Relaxed structures from a DFT study of interstitial Pt in AlF3 (R-3c)

They can include metastable forms and reference structures, such as a clean host or a free molecule. Learned potentials proposed many of the starting structures, and made any amorphous part.

A periodic cell (Al16F48Pt, charge -3, net moment 1 μB), relaxed in DD-RSH-CAM with forces of up to 0.22 eV/Å left:
65
Lattice="-4.884 -8.4593 0 -9.768 0 0 -4.884 -2.8198 -8.323" pbc="T T T"
Al -14.521 -11.201 -8.311
Al -17.035 -6.985 -8.272
Al -4.923 -2.847 -8.313
F -8.506 -8.016 -7.576
F -12.053 -5.453 -7.486
F -6.114 -3.706 -7.362
F -9.951 -9.933 -7.291
F -14.24 -9.786 -7.258
F -15.821 -7.898 -7.332
F -10.95 -7.727 -7.315
F -8.535 -3.679 -7.339
F -13.42 -7.468 -7.213
F -10.951 -3.223 -7.204
F -13.4 -3.422 -7.123
F -7.295 -5.824 -6.983
Al -9.684 -8.509 -6.353
Al -14.537 -8.376 -6.22
Al -12.054 -4.169 -6.197
Al -7.356 -4.312 -5.981
F -9.326 -6.958 -5.768
F -8.365 -9.257 -5.426
F -10.729 -4.865 -5.394
F -7.295 -2.592 -5.396
F -15.692 -9.286 -5.267
F -10.803 -9.226 -5.208
F -14.801 -6.969 -5.182
F -13.202 -5.043 -5.207
F -5.721 -4.599 -5.157
F -13.302 -8.91 -5.099
F -12.12 -2.847 -4.963
F -11.59 -6.998 -4.942
Al -10.111 -6.401 -4.304
Al -12.101 -9.782 -4.161
Al -17.003 -9.731 -4.146
Al -14.486 -5.569 -4.114
Pt -8.262 -5.047 -3.814
F -9.652 -7.909 -3.569
F -7.186 -8.137 -3.446
F -13.33 -6.468 -3.153
F -6.048 -2.245 -3.199
F -8.525 -2.092 -3.216
F -4.44 -4.137 -3.068
F -10.456 -3.862 -3.003
F -3.602 -1.843 -3.031
F -12.093 -8.548 -2.863
F -5.794 -6.157 -2.878
F -10.94 -1.612 -2.875
F -10.97 -6.131 -2.821
Al -7.443 -6.758 -2.332
Al -9.768 -2.704 -2.065
Al -4.784 -2.725 -2.072
Al -12.156 -6.991 -1.975
F -8.483 -7.813 -1.169
F -12.23 -5.398 -1.16
F -6.063 -7.883 -1.14
F -8.481 -3.557 -1.137
F -5.991 -3.623 -1.144
F -9.386 -1.37 -0.995
F -5.096 -1.327 -1.039
F -13.37 -7.606 -0.877
F -3.571 -3.228 -0.894
F -10.922 -7.512 -0.831
F -7.295 -5.73 -0.814
F -10.893 -3.237 -0.729
Al -7.261 -4.18 -0.028

A periodic cell (Al16F48Pt, charge -4), relaxed in DD-RSH-CAM with forces of up to 0.15 eV/Å left:
65
Lattice="-4.884 -8.4593 0 -9.768 0 0 -4.884 -2.8198 -8.323" pbc="T T T"
Al -14.6 -11.199 -8.264
Al -7.295 -6.942 -8.313
F -12.081 -5.369 -7.687
F -9.912 -9.735 -7.462
F -8.705 -7.607 -7.527
F -6.269 -3.376 -7.41
F -13.54 -7.374 -7.288
F -14.344 -9.7 -7.238
F -15.982 -7.853 -7.216
F -7.196 -5.6 -7.239
F -8.633 -3.611 -7.22
F -13.464 -3.366 -7.168
F -11.065 -3.125 -7.234
F -11.055 -7.59 -7.08
Al -9.681 -8.436 -6.32
Al -14.603 -8.278 -6.194
Al -11.996 -4.259 -6.238
Al -7.255 -4.095 -6.045
F -10.508 -4.867 -5.77
F -8.313 -9.414 -5.573
F -5.471 -4.374 -5.557
F -7.438 -2.365 -5.452
F -13.057 -5.196 -5.402
F -9.025 -7.233 -5.324
F -15.626 -9.304 -5.177
F -10.728 -9.23 -5.171
F -14.989 -6.886 -5.178
F -13.251 -8.659 -5.144
F -12.024 -2.958 -4.979
F -11.185 -6.943 -4.603
Al -17.02 -9.864 -4.207
Al -12.141 -9.653 -4.165
Al -5.645 -5.441 -4.179
Pt -7.972 -5.112 -3.944
Al -9.737 -6.74 -3.752
F -7.226 -8.333 -3.392
F -9.925 -3.931 -3.312
F -4.814 -4.174 -3.186
F -3.706 -2.011 -3.226
F -8.627 -1.873 -3.234
F -9.692 -8.29 -3.109
F -13.215 -6.284 -3.117
F -6.192 -2.182 -3.127
F -12.118 -8.474 -2.889
F -11.081 -1.907 -2.86
F -5.697 -6.41 -2.717
F -10.77 -6.064 -2.512
Al -7.355 -6.889 -2.192
Al -9.719 -2.777 -2.142
Al -4.854 -2.758 -2.135
Al -12.187 -6.935 -2.008
F -8.371 -3.552 -1.269
F -6.143 -7.964 -1.159
F -5.904 -3.691 -1.064
F -3.475 -3.276 -1.142
F -8.474 -7.806 -0.992
F -13.433 -7.726 -1
F -5.022 -1.401 -0.989
F -10.991 -7.616 -0.853
F -12.347 -5.553 -0.924
F -10.815 -3.579 -0.949
F -9.587 -1.492 -0.924
F -7.229 -5.731 -0.717
Al -4.909 -8.453 -0.011
Al -7.262 -4.151 -0.011

A periodic cell (Al16F48Pt, charge +4), relaxed in HSE06 with forces of up to 0.48 eV/Å left:
65
Lattice="-4.884 -8.4593 0 -9.768 0 0 -4.884 -2.8198 -8.323" pbc="T T T"
F -8.968 -7.087 -7.375
F -11.427 -5.617 -7.375
F -8.926 -4.222 -7.375
F -14.158 -9.882 -7.292
F -9.383 -9.828 -7.268
F -16.138 -8.184 -7.292
F -13.677 -7.318 -7.293
F -13.593 -3.888 -7.269
F -6.345 -3.211 -7.27
F -11.277 -8.145 -7.179
F -6.854 -5.692 -7.178
F -11.19 -3.088 -7.18
Al -14.658 -8.46 -6.314
Al -9.74 -8.397 -6.286
Al -12.175 -4.293 -6.287
Al -7.405 -4.235 -6.288
F -15.601 -9.594 -5.26
F -8.257 -8.774 -5.31
F -13.204 -8.71 -5.262
F -15.166 -7.075 -5.261
F -13.243 -5.388 -5.311
F -7.817 -2.761 -5.312
F -10.162 -7.092 -5.173
F -8.322 -5.252 -5.172
F -10.834 -4.579 -5.173
F -10.641 -9.74 -5.084
F -5.792 -4.345 -5.089
F -12.883 -2.839 -5.089
Al -12.45 -9.814 -4.159
Al -16.935 -9.697 -4.157
Al -14.588 -5.869 -4.158
Pt -4.884 -2.827 -4.175
Al -9.773 -5.641 -4.101
F -4.244 -4.31 -3.202
F -6.502 -2.633 -3.203
F -3.923 -1.517 -3.201
F -11.791 -8.546 -3.114
F -6.802 -8.374 -3.133
F -13.626 -6.848 -3.133
F -8.724 -6.713 -3.129
F -11.227 -6.015 -3.13
F -6.25 -5.935 -3.116
F -9.37 -4.197 -3.128
F -11.28 -2.442 -3.114
F -8.894 -1.702 -3.135
Al -12.215 -7.06 -2.066
Al -7.323 -7.045 -2.065
Al -9.782 -2.817 -2.065
F -8.367 -8.182 -1.048
F -13.208 -8.104 -1.006
F -5.921 -7.384 -1.006
F -10.794 -7.303 -1.042
F -7.823 -5.694 -1.042
F -12.677 -5.587 -1.049
F -10.701 -3.925 -1.04
F -8.274 -3.153 -1.049
F -10.188 -1.433 -1.007
F -5.852 -4.009 -0.926
F -3.379 -3.062 -0.926
F -5.436 -1.393 -0.926
Al -4.889 -2.822 -0.085
Al -14.657 -8.461 -0.022
Al -9.836 -8.334 -0.048
Al -7.409 -4.348 -0.048
Al -12.075 -4.241 -0.048

A periodic cell (Al16F48Pt), relaxed in HSE06:
65
Lattice="-4.884 -8.4593 0 -9.768 0 0 -4.884 -2.8198 -8.323" pbc="T T T"
Al -17.1 -7.069 -8.317
Al -9.779 -2.835 -8.316
Al -4.889 -2.829 -8.316
F -14.254 -9.878 -7.299
F -9.348 -9.878 -7.297
F -16.087 -8.127 -7.289
F -11.191 -8.111 -7.289
F -13.635 -7.419 -7.276
F -8.752 -7.415 -7.279
F -11.814 -5.646 -7.298
F -6.931 -5.649 -7.302
F -13.637 -3.883 -7.289
F -8.753 -3.879 -7.289
F -11.205 -3.166 -7.282
F -6.307 -3.185 -7.281
Al -14.664 -8.475 -6.261
Al -9.774 -8.478 -6.262
Al -12.214 -4.24 -6.262
Al -7.333 -4.246 -6.254
F -10.809 -9.522 -5.254
F -8.428 -5.351 -5.319
F -5.835 -4.651 -5.315
F -7.744 -2.754 -5.303
F -15.682 -9.533 -5.221
F -13.253 -8.803 -5.212
F -8.362 -8.835 -5.207
F -15.05 -7.071 -5.231
F -10.208 -7.096 -5.205
F -13.201 -5.314 -5.223
F -10.802 -4.621 -5.245
F -12.623 -2.845 -5.2
Al -12.228 -9.835 -4.196
Al -14.607 -5.67 -4.199
Al -9.811 -5.69 -4.196
Al -12.218 -1.424 -4.178
F -11.838 -8.432 -3.158
F -6.95 -8.497 -3.121
F -13.594 -6.694 -3.145
F -8.763 -6.721 -3.127
F -6.166 -6.241 -3.114
F -11.208 -6.039 -3.134
F -9.647 -4.232 -3.142
Pt -7.336 -4.248 -3.127
F -4.476 -4.237 -3.139
F -11.209 -2.431 -3.11
F -6.168 -2.225 -3.127
F -8.756 -1.766 -3.116
F -3.823 -1.78 -3.097
Al -12.216 -7.064 -2.077
Al -7.346 -7.113 -2.059
Al -9.815 -2.797 -2.056
Al -4.843 -2.819 -2.059
F -13.243 -8.127 -1.055
F -8.365 -8.16 -1.05
F -10.793 -7.431 -1.048
F -5.924 -7.437 -1.011
F -12.623 -5.66 -1.034
F -10.807 -3.882 -1.024
F -5.837 -3.854 -0.953
F -3.437 -3.192 -1.044
F -10.21 -1.402 -1.032
F -5.281 -1.434 -1.001
F -7.743 -5.746 -0.936
F -8.435 -3.15 -0.94
Al -7.334 -4.245 -0.001

A periodic cell (Al16F48Pt, charge -1, net moment 1 μB), relaxed in HSE06 with forces of up to 0.16 eV/Å left:
65
Lattice="-4.884 -8.4593 0 -9.768 0 0 -4.884 -2.8198 -8.323" pbc="T T T"
Al -12.238 -7.095 -8.318
Al -7.322 -7.072 -8.28
Al -4.926 -2.876 -8.309
Al -9.834 -2.871 -8.246
F -13.668 -4.104 -7.51
F -15.887 -7.98 -7.363
F -9.471 -9.899 -7.259
F -11.163 -8.127 -7.293
F -11.788 -5.714 -7.28
F -14.262 -9.925 -7.201
F -8.695 -7.458 -7.19
F -13.584 -7.435 -7.226
F -6.945 -5.652 -7.241
F -8.76 -3.905 -7.239
F -11.203 -3.304 -7.214
F -6.317 -3.241 -7.227
F -16.956 -9.706 -6.229
Al -14.601 -8.482 -6.193
Al -9.776 -8.439 -6.173
Al -12.302 -4.351 -6.228
Al -7.363 -4.266 -6.19
F -10.795 -9.518 -5.151
F -13.064 -8.733 -5.214
F -15.162 -7.1 -5.166
F -10.345 -6.984 -5.225
F -13.25 -5.631 -5.204
F -8.405 -5.31 -5.171
F -7.739 -2.827 -5.169
F -5.958 -4.667 -5.13
F -10.865 -4.594 -5.135
Pt -3.886 -2.884 -5.008
F -8.552 -8.476 -4.882
F -15.221 -9.461 -4.845
Al -16.953 -9.725 -4.431
Al -14.675 -5.741 -4.11
Al -9.847 -5.655 -4.133
Al -7.327 -1.407 -4.117
F -11.212 -2.455 -3.181
F -6.927 -8.46 -3.115
F -8.821 -6.681 -3.066
F -6.347 -6.032 -3.064
F -9.401 -4.237 -3.122
F -6.331 -2.513 -3.097
F -8.717 -1.774 -3.066
F -11.791 -8.485 -3.038
F -13.686 -6.779 -3.037
F -11.243 -6.012 -3.047
F -4.499 -4.315 -3.031
F -3.971 -1.651 -2.793
Al -7.393 -7.114 -2.056
Al -9.843 -2.811 -2.117
Al -12.236 -7.08 -2.009
Al -4.926 -2.813 -1.982
F -5.968 -3.942 -1.059
F -10.889 -3.845 -1.102
F -10.27 -1.398 -1.099
F -13.272 -8.117 -0.998
F -8.425 -8.144 -0.996
F -5.977 -7.451 -0.994
F -10.833 -7.43 -0.95
F -12.638 -5.672 -0.973
F -7.784 -5.701 -0.999
F -8.432 -3.246 -1.028
F -3.557 -3.24 -0.907
F -5.441 -1.482 -0.888
